First-principles data

r²SCAN gives Ti3Te (Pm-3m, No. 221) an electronic density of states near the Fermi level (within about 0.2 eV) of 1.228 states/eV per atom, a ⟨v_F⟩ of 2.517 10⁵ m/s and a total-energy difference E − E_Pm-3n of 49.05 meV atom⁻¹. TPSS gives tungsten mononitride (WN) (P63mc, No. 186) an average volume per atom of 11.7 Å3/atom. Experiment gives WN (P-6m2) a volume of 10.23 Å³/atom (diffraction).